DFT results

Formula  Space group  System  experiment  Method  Remark  Result
CuAl5  Cmmm  neutral Al vacancy (site 3 of 3), 36-atom cell, Al-rich  -  DFT (PBEsol)  -  E_form 0.8 eV
ordered MoS0.75Te1.25  Pm  -  -  DFT-LDA  -  average electron effective mass 0.54 m_e
ordered GaP0.2As0.8  R3m  -  -  r2SCAN+D3(BJ)-ATM  doubtful: it includes the strain energy of another functional's geometry  heat of formation -0.4 eV/atom
HgBa2CuO4 (mercury barium copper oxide)  P4/mmm  Y_Ba defect, 1 of 8 replaced  -  PET-OMAD-S (machine-learned potential)  -  energy of substitution -1.8 eV
ordered Si0.5Ge0.25Sn0.25  P3m1  (11-20) slab, 8.1 Å film with H-terminated surfaces  -  DFT (PBEsol)  -  ionization potential 4.7 eV
WReS4 (tungsten rhenium sulfide)  Cm  -  -  DFT (PBEsol)  -  theoretical E_gap 0.0 eV
Nb-Ni-Zn compound Nb3NiZn  I4mm  (110) slab, 9.3 Å thick film  -  DFT-LDA  -  average DOS within approximately ±0.2 eV of the Fermi level 0.877 states/eV per atom
ordered Mg0.5Zn0.5O  P3m1  (11-20) slab, 9.8 Å thick film  Mg0.5Zn0.5O (alloy): band gap 4.5 eV (film)  HSE06 hybrid DFT  -  theoretical E_gap 3.8 eV
InAlSb2  R3m  (11-20) surface, 4.5 Å film  -  DFT (PBE)  -  theoretical E_gap 1.3 eV
anti-CdI2-type dititanium monoxide  -  (10-10) slab, 7.7 Å thick film  -  DFT (PBE)  -  average DOS within approximately ±0.2 eV of the Fermi level 1.473 states/eV per atom
Hf3Ge2 (hafnium germanide)  P4/mbm  -  -  r2SCAN meta-GGA  doubtful: it includes the strain energy of another functional's geometry  heat of formation -0.8 eV/atom
6R-CaSi2  R-3m  (11-20) surface, 5.8 Å film  -  RPBE  -  average DOS within approximately ±0.2 eV of the Fermi level 0.425 states/eV per atom
ordered Sn0.25Si0.75  P-6m2  V_Sn^× defect, supercell size: 32 atoms, chemical potential limit: Si-rich  -  PW91  doubtful: it includes the strain energy of another functional's geometry  E_form 1.7 eV
Ni-Cu-Au compound Ni2Cu3Au3  P2/m  -  -  DFT-LDA  -  theoretical density 14.49 g/cc; mean nearest-neighbour distance 2.538 Å; a 4.429 Å; lattice constant b 2.718 Å; unit-cell parameter c 8.832 Å; conventional-cell β 104.4 °
lithium bismuthate  R-3c  (11-20) slab, 10.8 Å thick film  -  HSE06@PBE  -  ionization potential 8.7 eV
CaZn3O4 (calcium zinc oxide)  Amm2  (010) slab, 11.8 Å thick film  -  rSCAN  -  electron affinity 3.8 eV
MoPt2-type VNi2  -  -  -  DFT (PBEsol)  -  heat of formation -0.3 eV/atom
InGaO3 (indium gallium oxide)  R3c  -  InGaO3 (β-Ga2O3 type, C2/m): band gap 3.3 eV (approximate)  r2SCAN meta-GGA  -  theoretical largest energy gap near the Fermi level 2.385 eV; theoretical HOMO-LUMO energy gap ΔE_HL 2.385 eV
platinum dibismuthide  P31m  V_Bi^× defect (site 1 of 3), supercell size: 27 atoms, chemical potential limit: Pt-rich  -  MACE-MPA-0 (machine-learned potential)  -  E_form 0.8 eV
hexagonal cadmium(II) telluride  P63mc  (10-10) slab, 15.9 Å thick film  CdTe (F-43m): ionisation energy 5.7 eV  DFT-LDA  -  ionization potential 5.4 eV
diamond-cubic germanium  Fd-3m  -  volume 22.63 Å³/atom (diffraction)  optB86b-vdW  -  atomic volume 24 Å³/atom
MgY2C2 (magnesium yttrium carbide)  P-6m2  (11-20) slab, 3.7 Å thick film  -  r2SCAN meta-GGA  -  work function Φ 3.1 eV
ordered Cd0.5Hg0.5Te  R3m  Te_Cd^× defect, 28-atom host supercell, chemical potentials taken from the elemental phases  -  DFT (PBE)  -  E_form 2.1 eV
ordered In0.25Ga0.75Se  P3m1  V_In^× defect, 32-atom host supercell, chemical potentials taken from the elemental phases  -  DFT-LDA  doubtful: it includes the strain energy of another functional's geometry  E_form 3.0 eV
ferroelectric lithium metatantalate  R3c  -  electronic permittivity 4.73 (single crystal, at 500 nm, in the basal plane, square of index near 500 nm, not long-wavelength limit), refractive index 2.18, size of the birefringence 0.002 (at 632.8 nm)  DFT (PBEsol)  -  relative permittivity ε_r (electronic contribution, averaged over directions) 5.188; n_∞ (orientational average) 2.278; Δn (n_e − n_o) 0.033
Ni2GaSb (nickel gallium antimonide)  Pmn21  (100) slab, 5.4 Å thick film  -  DFT (PBEsol)  -  theoretical E_gap 0.0 eV
alpha-magnesium dichloride  -  sheet, number of layers: 2  -  PBE+D3  -  electron affinity 2.4 eV
ordered TiPtGe0.5Si0.5  R3m  (11-20) slab, 4.2 Å thick film  -  PET-OMat-S (machine-learned potential)  -  surface formation energy 1.8 J m⁻²
Sn2GeSe6  P-31m  sheet, 2 layers  -  r2SCAN+rVV10  -  electron affinity 5.5 eV
bismuth antimonide  R3m  (11-20) slab, 4.4 Å thick film  -  DFT (PBE)  doubtful: it includes the strain energy of another functional's geometry  surface formation energy 0.2 J m⁻²
rock-salt caesium chloride  -  V_Cl^× defect, simulation box of 32 atoms  undoped CsCl (CsCl type, Pm-3m): band gap 8.3 eV (mostly low-temperature values)  HSE06@PBE  -  theoretical largest energy gap near the Fermi level 4.923 eV; theoretical HOMO-LUMO energy gap ΔE_HL 0.482 eV; maximum site-projected spin moment 0.007 μ_B
Y2BiO2  I4/mmm  neutral C interstitial, under -0.75% of biaxial strain in the (001) plane (on the ordered crystal's own axes), 25-atom cell, from the pure elements  -  DFT (PBEsol)  -  E_form 3.7 eV